First-principles data

formula	symmetry	case	theory	remark	result	lab value
CsO3Cl	R3m	-	GGA-PBE	-	highest zone-centre vibration of the computed cell 899.7 cm⁻¹	-
Zn2SSe	P3m1	neutral Se-on-S antisite (site 2 of 3), 48-atom cell, from the pure elements	r²SCAN+rVV10	-	formation energy 0.39 eV	-
Mg2AsI	R3m	neutral As-site vacancy, pure-element reservoirs, 28-atom supercell	MACE-MPA-0 (machine-learned potential)	-	formation energy 2.12 eV	-
WGeSi	I4mm	-	GGA-PBEsol	-	formation energy -0.21 eV/atom	-
chalcopyrite GaInP2	-	-	GGA-PBEsol	-	lattice constant a 5.671 Å; lattice constant c 11.22 Å	-
Mg2Na2SbAs	Pmma	(110) surface, 4.5-Å-thick slab	GGA-PBEsol	-	ionization potential 3.71 eV	-
HgCuLiI4	P222	-	PET-OMat-S (machine-learned potential)	-	volume 36.4 Å³/atom	-
InAlN2	I-42d	Sn substituting for In, under +1.2% of biaxial strain in the (001) plane (on the ordered crystal's own axes), 1 in 8	GGA-PBEsol	-	lattice constant a 4.756 Å; lattice constant c 9.117 Å; mean distance from the doped site to its 4 nearest neighbours 2.136 Å; change in volume per atom 0.587 %	-
GaPtFeMn	F-43m	-	GGA-PBE	without LO-TO splitting	highest zone-center phonon 226 cm-1	-
PbAl2Mn2Ge	P4mm	Mo dopant on a Mn site, dopant: Mo, 25%	GGA-PBEsol	-	density of states within about 0.4 eV of the Fermi level 0.522 states/eV per atom; spin polarisation near the Fermi level -10.53 %; net spin moment of the cell 7.242 μB; largest spin moment on one atom 2.357 μB	-
TiGeSb	P4/nmm	-	GGA-PBEsol	-	volume 18.3 Å³/atom	volume 18.76 Å³/atom (295 K, diffraction)
NbHfSe4	P2/m	atomically thin sheet, 2-layer-thick film	LDA	-	work function 5.27 eV	-